First-principles data

According to MACE-MPA-0 (machine-learned potential), tin(II) fluoride [P4<sub>2</sub>/mnm] has an atomic volume of 20 Å³/atom. In the lab, SnF2 (P212121) shows a volume of 18.11 Å³/atom (diffraction).

At the PBE+U level, MnFeCr<sub>4</sub>O<sub>8</sub> (manganese iron chromium oxide) [Imm2] shows an atomic volume of 11 Å³/atom.

According to PBE+D3(BJ), HfZrSi2O8 [Amm2] (at 1.5 GPa) has an atomic volume of 11 Å³/atom.

At the MACE-MPA-0 (machine-learned potential) level, NaYIr<sub>5</sub>Ag<sub>5</sub> intermetallic [Cmm2] (at 3 GPa) shows an atomic volume of 19 Å³/atom.

According to DFT (PBE), Cd3HgS2Se2 [Pmm2] has an atomic volume of 28 Å³/atom.

According to PET-OMAD-S (machine-learned potential), Hf<sub>2</sub>Ti<sub>2</sub>C<sub>3</sub>N [R3m] (-0.8% uniaxial strain along [1-100]) has an atomic volume of 11 Å³/atom.

At the rev-vdW-DF2 level, SrSnS<sub>3</sub> (strontium tin sulfide) [R3m] (at 3 GPa) shows an atomic volume of 23 Å³/atom.

According to PET-MAD-S 1.6 (machine-learned potential), AuCuSn2 [R-3] (+2% biaxial strain in the (0001) plane) has an atomic volume of 21 Å³/atom.

At the PET-OMat-S (machine-learned potential) level, alpha-titanium [P6<sub>3</sub>/mmc] shows an atomic volume of 17 Å³/atom. As measured, it has a volume of 17.64 Å³/atom (diffraction).

According to DFT (PBE), NaBiF4 [R-3m] has an atomic volume of 16 Å³/atom.

At the GFN1-xTB (tight binding) level, Sn<sub>3</sub>Si<sub>7</sub> (tin silicide) [R3m] (-1.6% biaxial strain in the (0001) plane) shows an atomic volume of 24 Å³/atom.

At the rev-vdW-DF2 level, scheelite strontium tungstate [I4<sub>1</sub>/a] (at 7.5 GPa) shows an atomic volume of 14 Å³/atom.